Task: estimate the DFT-LDA result for β-brass (ZnCu).
Answer: DOS within ~0.2 eV of EF 0.237 states/eV per atom, G_VRH 40.71 GPa, isotropic Young's modulus in the Voigt–Reuss–Hill (VRH) scheme 112.2 GPa, c11 162.0 GPa, c12 148.2 GPa and c44 105.0 GPa
Measurements on it find a shear modulus of 36.9 GPa (298 K, Hill average of single-crystal elastic constants, ultrasonic), a C11 of 129.1 GPa (bcc, single crystal, ordered), a C12 of 109.7 GPa (experiment) and a C44 of 82 GPa (B2, single crystal, 298 K). Measurements on ZnCu (bcc) find a Young's modulus of 98.067 GPa (polycrystal).

Task: estimate the TPSS result for Ag3Ti (No. 221).
Answer: DOS within ~0.2 eV of EF 1.363 states/eV per atom, spin polarization near EF 55.49 % and largest atomic spin magnetic moment 1.336 μ_B

Q: What does DFT-LDA give for SnCdCu2O4 (No. 164) (ε_biax = +1.6% in the (11-20) plane, all other strains zero) (remark: doubtful: the average over energy may be far from the value at the Fermi level itself, and can even change the other way)?
A: The DOS within ~0.2 eV of EF is 0.562 states/eV per atom.

Q: What does DFT-LDA give for ZrVS2Te2 (No. 187)?
A: The DOS within ~0.2 eV of EF is 0.921 states/eV per atom and the largest atomic spin magnetic moment is 0.000 μ_B.

Q: What does DFT (PBE) give for IrPtCoRu (No. 99)?
A: The DOS within ~0.2 eV of EF is 1.142 states/eV per atom, the average electron speed at the Fermi level is 3.653 10⁵ m/s, the spin polarization near EF is -27.55 % and the largest atomic spin magnetic moment is 1.440 μ_B.

Q: What does DFT-LDA give for WZrS4 (No. 10) (pressure: 1.5 GPa)?
A: The DOS within ~0.2 eV of EF is 0.511 states/eV per atom.

Task: estimate the r2SCAN+rVV10 result for Ru4N (No. 221).
Answer: DOS within ~0.2 eV of EF 1.033 states/eV per atom

Q: What does DFT (PBEsol) give for Hf2Zr2NbN5 (I4/mmm) (at 2.5 GPa)?
A: The DOS within ~0.2 eV of EF is 0.303 states/eV per atom.

Q: What does DFT-LDA give for InScBaSi2 (No. 65) (biaxially strained by +2.4% in the (001) plane)?
A: The DOS within ~0.2 eV of EF is 0.499 states/eV per atom.

Task: estimate the DFT (PBEsol) result for tetragonal SrSi2 (under uniaxial strain of -2.4% in the [001] direction).
Answer: DOS within ~0.2 eV of EF 0.289 states/eV per atom, energy difference ΔE with respect to the unstrained lattice 5.929 meV per atom and axial stress under uniaxial loading (tensile positive) -3.667 GPa

Task: estimate the DFT-LDA result for InAlSeTe2 (R3m) (on the lattice of InSbSeTe2).
Answer: DOS within ~0.2 eV of EF 0.285 states/eV per atom

Task: estimate the DFT (PBEsol) result for Pt3RuGe2Si2 (Pm).
Answer: DOS within ~0.2 eV of EF 0.221 states/eV per atom

Task: estimate the DFT (PBEsol) result for B2 RuTi.
Answer: DOS within ~0.2 eV of EF 0.268 states/eV per atom and average electron speed at the Fermi level 6.656 10⁵ m/s

Q: What does DFT (PBE) give for V2NiS4 (No. 12)?
A: The DOS within ~0.2 eV of EF is 0.784 states/eV per atom.

Task: estimate the r2SCAN meta-GGA result for Fe (Im-3m) (started as Fmmm).
Answer: DOS within ~0.2 eV of EF 0.590 states/eV per atom, average electron speed at the Fermi level 5.101 10⁵ m/s, spin polarization near EF -64.82 % and largest atomic spin magnetic moment 2.758 μ_B
In the lab, it shows an ordered moment of 2.2 μB (for Fe, by neutron scattering).

Task: estimate the DFT (PBEsol) result for rock-salt LaSe.
Answer: DOS within ~0.2 eV of EF 0.587 states/eV per atom and average electron speed at the Fermi level 6.970 10⁵ m/s

Task: estimate the optB88-vdW result for Pt2SnTe6 (No. 164) (under uniaxial strain of -0.8% in the [0001] direction).
Answer: DOS within ~0.2 eV of EF 0.478 states/eV per atom, energy difference ΔE with respect to the unstrained lattice 0.194 meV per atom and axial stress under uniaxial loading (tensile positive) -0.259 GPa

Task: estimate the DFT-LDA result for CoBaSO (No. 63) (under uniaxial strain of +2.25% in the [010] direction).
Answer: DOS within ~0.2 eV of EF 0.698 states/eV per atom, spin polarization near EF -48.14 % and largest atomic spin magnetic moment 2.015 μ_B
In experiments on CoBaSO (Cmcm), the ordered moment is 2.75 μB (for Co, at 3.5 K, by neutron diffraction, on a powder).

Task: estimate the DFT (PBEsol) result for In3Ag3Li2 (No. 8) (ε_biax = +3% in the (001) plane, all other strains zero) (remark: doubtful: the k-mesh, or the interpolation on it, may be too coarse).
Answer: DOS within ~0.2 eV of EF 0.325 states/eV per atom

Task: estimate the DFT (PBE) result for ZrTiVN3 (P3m1) (+0.8% uniaxial strain along [1-100]).
Answer: DOS within ~0.2 eV of EF 0.526 states/eV per atom

Q: What does DFT (PBE) give for AlBa2PSe6 (No. 123) (lattice parameters set to Ba2AlVSe6 values)?
A: The DOS within ~0.2 eV of EF is 0.589 states/eV per atom.

Q: What does DFT (PBEsol) give for Pd2BaSb2 (No. 123) (lattice parameters set to BaPd2As2 values)?
A: The DOS within ~0.2 eV of EF is 0.269 states/eV per atom.

Q: What does revPBE+SOC give for BiPt (No. 194) (lattice parameters set to PtSn values)?
A: The DOS within ~0.2 eV of EF is 0.419 states/eV per atom and the average electron speed at the Fermi level is 8.335 10⁵ m/s.

Task: estimate the SCAN result for TiNbBa2O6 (No. 123) (biaxially strained by +1% in the (110) plane).
Answer: DOS within ~0.2 eV of EF 0.208 states/eV per atom

Task: estimate the PBE+D3(BJ) result for PtSnSe4 (No. 12) (biaxially strained by -1.2% in the (100) plane) (remark: doubtful).
Answer: DOS within ~0.2 eV of EF 0.086 states/eV per atom

Q: What does DFT (PBE) give for Sn8AuPd (No. 21) (ε_biax = +2% in the (001) plane, all other strains zero) (remark: doubtful: the k-mesh, or the interpolation on it, may be too coarse)?
A: The DOS within ~0.2 eV of EF is 0.474 states/eV per atom.

Q: What does LAK give for Pb2Si (Imm2) (-0.75% uniaxial strain along [100])?
A: The DOS within ~0.2 eV of EF is 0.193 states/eV per atom, the energy difference ΔE with respect to the unstrained lattice is 0.247 meV per atom and the axial stress under uniaxial loading (tensile positive) is -0.235 GPa.

Q: What does rSCAN give for B2 ZnY?
A: The DOS within ~0.2 eV of EF is 0.917 states/eV per atom and the average electron speed at the Fermi level is 3.790 10⁵ m/s.

Q: What does DFT-LDA give for SnCdSc4C2 (No. 187)?
A: The DOS within ~0.2 eV of EF is 0.697 states/eV per atom.

Task: estimate the TPSS result for WMoCo6 (P4/mmm).
Answer: DOS within ~0.2 eV of EF 0.558 states/eV per atom, spin polarization near EF -20.97 % and largest atomic spin magnetic moment 0.394 μ_B

Task: estimate the GFN1-xTB (tight binding) result for PbSi3C2Ge2 (No. 160).
Answer: DOS within ~0.2 eV of EF 0.205 states/eV per atom

Task: estimate the DFT (PBE) result for RuTiBa2O6 (No. 123) (ε_biax = -1.5% in the (001) plane, all other strains zero).
Answer: DOS within ~0.2 eV of EF 0.400 states/eV per atom